MgZn<sub>2</sub>O<sub>3</sub> (space group P3m1) by HSE06@PBE => calculated widest band gap in the vicinity of the Fermi level 2.869 eV, calculated energy gap between occupied and unoccupied states 2.869 eV; vs lab value: MgZn2O3 (alloy, P63mc): band gap 3.99 eV (film, optical transmission)
Ga6PAs5 (space group P3m1), Si substituting for As (site 1 of 5), 5% Si by HSE06 hybrid DFT => calculated widest band gap in the vicinity of the Fermi level 1.236 eV, calculated energy gap between occupied and unoccupied states 0.000 eV
boron nitride, B-site Ge (Ge<sub>B</sub>) in a sheet, 1 in 16 by HSE06 hybrid DFT => calculated widest band gap in the vicinity of the Fermi level 2.689 eV, calculated energy gap between occupied and unoccupied states 2.213 eV, total spin magnetic moment of the cell 1 Bohr magnetons, maximum local spin moment 0.330 Bohr magnetons
RbZn4As3 (space group P4/mmm) by r2SCAN meta-GGA => calculated widest band gap in the vicinity of the Fermi level 0.289 eV, calculated energy gap between occupied and unoccupied states 0.289 eV; vs lab value: band gap 0.58 eV (polycrystal, Arrhenius fit of intrinsic resistivity above 595 K)
ordered Hg<sub>0.4</sub>Zn<sub>0.6</sub>S (space group Cm) by mBJ => calculated widest band gap in the vicinity of the Fermi level 1.479 eV, calculated energy gap between occupied and unoccupied states 1.479 eV
ordered SbSBr<sub>0.25</sub>I<sub>0.75</sub> (space group Pm), neutral I-on-S antisite defect (I<sub>S</sub>) (site 3 of 4), 24-atom cell by PBEsol+D3(BJ) => calculated widest band gap in the vicinity of the Fermi level 1.133 eV, calculated energy gap between occupied and unoccupied states 0.000 eV
ordered Sb<sub>2</sub>S<sub>1.5</sub>Te<sub>1.5</sub>, neutral vacancy on the Sb sublattice (V<sub>Sb</sub>) (next to 1 S and 5 Te) in a sheet, 20-atom cell by DFT (PBEsol) => calculated widest band gap in the vicinity of the Fermi level 0.489 eV, calculated energy gap between occupied and unoccupied states 0.000 eV
HfSiC2 (space group P3m1), Al substituting for Si (site 1 of 2), 1 in 8 by DFT (PBE) => calculated widest band gap in the vicinity of the Fermi level 0.935 eV, calculated energy gap between occupied and unoccupied states 0.000 eV
low quartz (silica), O-site N (N<sub>O</sub>), 1 in 18 by DFT (PBEsol) => calculated widest band gap in the vicinity of the Fermi level 4.100 eV, calculated energy gap between occupied and unoccupied states 0.747 eV; vs lab value: undoped SiO2 (quartz, P3121): band gap 9.0 eV (approximate)
W4S5Se3 (space group Cm) by r²SCAN+D3(BJ) => calculated widest band gap in the vicinity of the Fermi level 1.073 eV, calculated energy gap between occupied and unoccupied states 1.073 eV
PbFBr (space group P4/nmm), S substituting for Br, 1 in 8 by vdW-DF => calculated widest band gap in the vicinity of the Fermi level 2.180 eV, calculated energy gap between occupied and unoccupied states 0.316 eV
AlBN<sub>2</sub> (space group P-4m2), neutral vacancy on the N sublattice (V<sub>N</sub>), under -1.2% of biaxial strain in the (001) plane, 64-atom cell by HSE06@PBE => calculated widest band gap in the vicinity of the Fermi level 2.293 eV, calculated energy gap between occupied and unoccupied states 1.088 eV, total spin magnetic moment of the cell 1 Bohr magnetons, maximum local spin moment 0.054 Bohr magnetons